Within PBE, TiTaNbCo9 (space group P4mm) (+0.8% biaxial strain in the (100) plane) is found to have a volume of 11.9 Å³/atom. Within PBEsol, willemite-II Si3N4 (+1.2% biaxial strain in the (111) plane) is found to have a volume of 9.8 Å³/atom. Experiment gives unstrained Si3N4 (P63/m) a volume of 10.39 Å³/atom (200 K, diffraction).